First-principles data

1. monoclinic Ba3V4O13 in C2/c, monoclinic: DFT (PBEsol) computed band gap E_g 3.0 eV
2. tetragonal Cu2InGaTe4 in I-4, tetragonal: r2SCAN+rVV10 heat of formation -0.3 eV atom⁻¹
3. ErSiO in R-3m: r2SCAN, Reuss's bound at 300 K r2SCAN Reuss-averaged bulk modulus at room temperature 114.7 GPa
4. tetragonal YbCuAs2 in P4/nmm, tetragonal: DFT (r2SCAN) heat of formation -0.8 eV atom⁻¹
5. NiRu3Ga4 in Im-3m: r2SCAN+rVV10 heat of formation -0.4 eV atom⁻¹
6. LaTiN2 in R-3m: DFT (r2SCAN) magnetic moment 0.0 μB per atom
7. monoclinic Mg5SeS4 in C2/m, monoclinic: DFT (r2SCAN) calculated density 3.00 g cm⁻³, signed distance to the hull of all other phases (positive above) 10 meV/atom, energy of cohesion 3.92 eV atom⁻¹
8. orthorhombic Ti3Sn7O20 in Cmmm, orthorhombic: DFT (r2SCAN) magnetic moment 0.0 μB per atom
9. CdS in P63mc: r2SCAN, quasi-harmonic to first order direction-averaged linear expansion coefficient α_L(300 K) computed with the r2SCAN functional 3.9 ppm/°C, mean linear CTE (300–1000 K, r2SCAN) 4.6 ppm/°C, average Grüneisen parameter at room temperature (r2SCAN) 0.47, r2SCAN thermal pressure coefficient at room temperature 0.70 MPa/K [observed: CdS (wurtzite, P63mc): linear thermal expansion coefficient = 4 10⁻⁶/K, Grüneisen parameter = -0.8 (low-temperature limit, from thermal expansion)]
10. Li5Mg2Ag5 in C2/m: DFT (r2SCAN) heat of formation -0.2 eV atom⁻¹
11. alpha-germanium monosulfide(1 0 0) surface: r2SCAN+rVV10 surface energy σ 0.2 J/m2
12. monoclinic Fe8Co2Si in C2/m, monoclinic, gap: HSE06, wavelength: 193, period: 100, width: 30, height: 150: Meep, on r2SCAN ER of the wire-grid polarizer (WGP) at 193 nm 15.4 dB, wire-grid polarizer transmittance at 193 nm 26 %
13. scheelite-type thallium perrhenate: an optimally tuned hybrid (PBE-based, with a spin-orbit correction) excess of the minimum direct energy gap over E_g as predicted by the optimally tuned hybrid 0.06 eV
14. maricite-type AgMnVO4: r2SCAN+U (remark: without LO-TO splitting) highest-frequency Γ mode without LO–TO splitting 866 cm-1
15. beta-Li3PO4 in Pmn21: DFT (r2SCAN) heat of formation -2.6 eV atom⁻¹ [observed: formation enthalpy = -2096 kJ/mol (powder, 298.15 K, evaluated thermochemical data)]
16. tetragonal silver orthogermanate in P42/n, tetragonal: Boltzmann equation in r2SCAN relative coherence contribution to the lattice thermal conductivity at room temperature (BTE, r2SCAN) 32.57 %, lattice thermal conductivity anisotropy ratio κ_max/κ_min at room temperature (BTE, r2SCAN) 1.61, minimum principal component of κ_ph(300 K) from the BTE at the r²SCAN level 0.60 W/m·K, r2SCAN BTE mode-averaged phonon linewidth normalized by frequency at room temperature 6.00 %, average κ_L at room temperature (BTE, r2SCAN) 0.85 W/m·K
17. rhombohedral ScAlCO in R-3m, rhombohedral, temperature: 300: DFT (r2SCAN) largest eigenvalue of κ_lat (r2SCAN, phonon BTE, T = 300 K) 18.18 W/m·K, mean κ_lat at room temperature with no phonon–isotope scattering (r2SCAN phonon BTE) 17.53 W/m·K, four-phonon contribution to the total scattering rate of heat-carrying phonons at room temperature (BTE, r2SCAN) 4.2 %, cutoff MFP giving half of the total lattice thermal conductivity at room temperature by the BTE with the r2SCAN meta-GGA 61.6 nm, phononic thermal conductivity κ_ph parallel to the crystallographic a axis at room temperature from the BTE at the r2SCAN level 18.18 W/m·K, lattice contribution to the thermal conductivity along b at room temperature (Boltzmann transport, r2SCAN meta-GGA) 18.18 W/m·K
18. scheelite hafnium germanate: PBE0 cell volume per atom 10 A^3/atom [observed: volume = 10.34 Å³/atom (diffraction)]
19. ullmannite-type IrSbS: DFT (r2SCAN) electronic dielectric permittivity ε_el (r2SCAN meta-GGA) 14.47
20. pauflerite (vanadyl sulfate): r2SCAN+rVV10, with HSE06's ε∞ static dielectric constant ε_0 8
21. trigonal bismuth telluroiodide in P3m1, trigonal: r2SCAN+D4 calculated density 6.57 g cm⁻³, signed distance to the hull of all other phases (positive above) -31 meV/atom [observed: density = 6.91 g/cm³ (experimental density)]
22. rhombohedral AlGeSe3 in R-3, rhombohedral: hybrid DFT (HSE06) computed min. direct gap 2.59 eV
23. Ho4AsS3 in Pm-3m: DFT (r2SCAN) cell volume per atom 21 A^3/atom
24. trigonal NdPtI in P-3m1, trigonal, temperature: 300: r2SCAN+rVV10 c-axis κ_lat at room temperature from first-principles Boltzmann transport (r²SCAN) 0.51 W/m·K
25. monoclinic aluminum telluride in Cc, monoclinic: r2SCAN+rVV10 calculated density 4.57 g cm⁻³, signed distance to the hull of all other phases (positive above) -19 meV/atom, energy of cohesion 3.53 eV atom⁻¹ [observed: Al2Te3 (phase not stated): density = 4.5 g/cm³ (300 K), cohesive energy = 3.36 eV per atom (heats of formation)]
26. tetragonal In2BiP in I-42d, tetragonal: hybrid DFT (HSE06) computed band gap E_g 0.0 eV
27. orthorhombic HfNb2Mo(0 1 0) surface in Immm, orthorhombic: DFT (r2SCAN) workfunction 4.6 eV
28. orthorhombic Hf3BN2 in Cmcm, orthorhombic: anisotropic Eliashberg theory in r2SCAN superconducting transition temperature from anisotropic Eliashberg theory with the r2SCAN functional 3.2 K
29. MnIr2 in Cm, (201) surface: DFT (r2SCAN) surface energy σ 2.5 J/m2
30. Hf2GaC in P63/mmc: DFT (r2SCAN) transport spin polarisation P_t (negative for minority spin) 0.00 %, lowest Drude plasma frequency in any crystal direction 2.07 eV, free-carrier plasma frequency along the direction where it is highest 5.00 eV, ρλ 18.5 10⁻¹⁶ Ω m², ρλ along the best axis 13.7 10⁻¹⁶ Ω m², resistivity–mean free path product along the least favorable axis 62.8 10⁻¹⁶ Ω m²
31. rocksalt cerium monoxide: DFT (r2SCAN) shear modulus G 78 GPa, modulus of elasticity 192 GPa
32. tetragonal Ga2SbAs in I-42d, tetragonal: ensemble Monte Carlo (on r2SCAN's valleys corrected by HSE06) electron velocity roll-off from the peak field E_p to 2E_p 28 %, peak electron drift velocity 1.68 10⁷ cm/s, field strength at which the electron drift velocity rises to 90% of its maximum 1.0 kV/cm, longitudinal electron mobility (∥ E, Monte Carlo) 20000 cm²/Vs, field strength at which the electron drift velocity v_d peaks 1.4 kV/cm, average electron energy at 100 kV/cm 0.752 eV